DFT results

| Crystal | Space group | System | observed | Functional | Remark | Result |
|---|---|---|---|---|---|---|
| 2H-copper aluminum oxide | P6$_3$/mmc, no. 194 | - | - | DFT (r2SCAN) | - | calculated bandgap 2.12 eV |
| InAlN$_2$ | Cm, no. 8 | (001) biaxial strain, ε = -0.75% | - | DFT (r2SCAN) | - | longest In–X distance (X = first-shell neighbor) 2.182 Å |
| AlBN2 | P-6m2 | - | - | hybrid DFT (HSE06) | - | calculated bandgap 3.51 eV |
| RhAl (rhodium aluminide) | P3m1, no. 156 | - | RhAl (Pm-3m): formation enthalpy = -212.7 kJ/mol (powder, direct synthesis calorimetry) | DFT (r2SCAN) | doubtful: it includes the strain energy of another functional's geometry | ΔE$_f$ -0.41 eV atom⁻¹ |